DFT (r2SCAN) run on MgPd6Sb (Fm-3m), (111) surface finished: surface energy = 1.25 J/m2
DFT (r2SCAN) run on Al₂Fe₃V (#164), (101̄3) face finished: surface energy = 2.29 J/m2
DFT (r2SCAN) run on Gd3InN (Pm-3m), (100) surface finished: surface energy = 1.13 J/m2
DFT (r2SCAN) run on Ba₆Fe₄La₂O₁₅ (#9) finished: formation energy = -2.68 eV/atom
DFT (r2SCAN) run on CaO₄Ru (#60) finished: density = 4.32 g/cm³, energy above competing phases = 3 meV/atom, cohesive energy = 5.11 eV/atom
DFT (r2SCAN) run on Ni₆O₇ (#148) finished: bulk modulus = 176 GPa
DD-r2SCANH with spin-orbit coupling run on ordered CdTe₀.₈S₀.₂ (#160) finished: calculated band gap = 1.12 eV
the study of a defect (r2SCAN+rVV10, along one configuration coordinate) run on MgZn4Te5 (P3m1), Li on Zn's site finished: defect's Huang-Rhys factor = 19.7, room-temperature width of the acceptor's emission band = 0.40 eV
DFT (r2SCAN) run on MgB2C2 (Cmce) finished: bulk modulus = 165 GPa
DFT (r2SCAN) run on γ-O₂Te (#19) finished: shear modulus = 29 GPa, Young's modulus = 65 GPa; vs experiment: O2Te (amorphous): Young's modulus 50.7 GPa (298 K, ultrasonic); O2Te (paratellurite, P41212): shear modulus 20.4 GPa (298 K, isotropic average)
a search for hops corrected in HSE06 (with a learned potential, which alone relaxed some or all structures) run on Ca₂Hf₇O₁₆ (#148), ion: O, by: vacancy, directions: 3 finished: migration barrier for O by vacancies in all three directions, by HSE06 = 2.06 eV
r2SCAN, against HSE06's band edges run on Ba2Y2O5 (C2/m), Ca on Y's site finished: defect's acceptor level, above the valence-band top = 0.99 eV, defect's deepest level, from the nearer band edge = 0.99 eV
DFT (r2SCAN) run on LiSrPd2As2 (P-3m1), (01-12) surface finished: adsorption energy of C by r2SCAN = 3.262 eV, adsorption energy of CH3 by r2SCAN = 0.62 eV, adsorption energy of C less that of CH3 by r2SCAN = 2.64 eV
DFT (r2SCAN) run on Co₅HgY₁₂ (#71) finished: elongation of the equilibrium shape = 1, flatness of the equilibrium shape = 1.1, share of the equilibrium shape on its main form of face = 17 %, mean surface energy of the equilibrium shape = 1.128 J/m², formation energy of a 5 nm particle = 0.075 eV per atom, sphericity of the equilibrium shape = 0.96
hybrid DFT (HSE06) run on Ba₅Cr₅O₁₄ (#164) finished: largest atomic moment = 2.38 μB, magnetisation = 0.00 T, lead of parallel spins over the best other order = -71 meV per magnetic atom; vs experiment: ordered moment 0.9 μB (5-layer polytype, for Cr, 5 K, neutron powder diffraction)
r2SCAN+rVV10 run on F₂O₅S₂ (#114), (102) face finished: surface energy = 0.11 J/m2
r2SCAN+U run on Cs₄F₆Mn (#167) finished: density = 4.63 g/cm³, energy above competing phases = 18 meV/atom
hybrid DFT (HSE06) run on Ag₂HgO₄Si (#42) finished: calculated least direct gap = 1.51 eV, calculated band gap with spin-orbit coupling = 1.09 eV
DFT (r2SCAN) run on Ga₃Sb₃Zr₁₀ (#189) finished: volume = 21.4 Å³/atom
DFT (r2SCAN) run on FeB-type LaSi, (101) face finished: work function = 2.51 eV
DFT (r2SCAN) run on Sr4Ir6O19 (I23) finished: elongation of the equilibrium shape = 1, flatness of the equilibrium shape = 1, mean surface energy of the equilibrium shape = 1.121 J/m², formation energy of a 5 nm particle = -1.439 eV per atom, sphericity of the equilibrium shape = 0.96
DFT (r2SCAN) run on Bi₂OsTi₄ (#140) finished: formation energy = -0.36 eV/atom
DFT (r2SCAN) run on HfReTa (#74) finished: formation energy = -0.40 eV/atom
the study of doping limits (r2SCAN+rVV10, against HSE06's band edges) run on AsSb₃Te₆ (#8) finished: n-type doping limit below the conduction-band bottom = 0.32 eV